Computed values

[r²SCAN+SOC] tungsten niobium carbide (WNb3C3) in R3m, No. 160: formation enthalpy = -0.50 eV/atom
[r²SCAN+rVV10] Ca2Ga2Se5 in P-3m1 (remark: doubtful: it includes the strain energy of another functional's geometry): formation enthalpy = -1.34 eV/atom
[RPA@PBEsol] B2 RhGa (remark: doubtful: it includes the strain energy of another functional's geometry): formation enthalpy = -0.75 eV/atom [expt.: formation enthalpy -146 kJ/mol (give or take 0.024, by direct synthesis calorimetry)]
[LAK] Ta-Ru-Ir-Al compound TaRuIrAl in Pmmm, No. 47: formation enthalpy = -0.76 eV/atom